First-principles data

| Crystal | Symmetry | experiment | Theory | Remark | Result |
|---|---|---|---|---|---|
| C19H14N4OS | P-1 | - | r2SCAN+rVV10 | - | formation energy 0.00 eV per atom |
| MoRhIr6 | P-6m2 | - | r2SCAN | - | mean interband ε2 from 800 to 2500 nm 69 |
| CsCdCrCl6 | P312, #149 | - | r2SCAN+U+rVV10 shifted to the HSE06 gap | - | onset of direct absorption at 1 per μm 4.25 eV; computed onset above band gap 0.05 eV; onset of direct absorption at 10 per μm 4.84 eV; direct absorption at 589 nm 0.00 per μm; efficiency of an ideal solar cell 0.5 μm thick by direct absorption 0.0 % |
| RbSrVCl6 | P312, #149 | - | r2SCAN+U+rVV10 shifted to the HSE06 gap | - | onset of direct absorption at 1 per μm 4.11 eV; computed onset above band gap 1.06 eV; onset of direct absorption at 10 per μm 4.79 eV; direct absorption at 589 nm 0.00 per μm; efficiency of an ideal solar cell 0.5 μm thick by direct absorption 0.5 % |
| La6PtS5 | C2/m, #12 | - | r2SCAN+rVV10 | - | states at the Fermi level per eV per atom of its element (La 5d) 0.61; states at the Fermi level per eV per atom of its element (La 4f) 0.083; states at the Fermi level per eV per atom of its element (Pt 5d) 0.055; states at the Fermi level per eV per atom of its element (S 3p) 0.046 |
| C17H13F4NOS | P-1, #2 | - | r2SCAN+rVV10 | - | mean Bader charge (C) 0.24 e; mean Bader charge (H) 0.08 e; mean Bader charge (O) -1.25 e; mean Bader charge (N) -1.28 e; mean Bader charge (S) 0.13 e; mean Bader charge (F) -0.68 e |
| LaY4As5 | C2/m | - | r2SCAN+rVV10 | metallic, and in good metals electrons carry most of the heat | bulk over shear modulus 1.48; longitudinal sound speed 5.19 km/s; transverse sound speed 3.09 km/s; mean sound speed 3.42 km/s; Debye temperature 347 K; minimum lattice thermal conductivity 0.73 W/(m K) |
| Ni21B6Sb2 | Fm-3m | volume = 10.22 Å³/atom (diffraction) | r2SCAN | - | volume 10.0 Å³ per atom |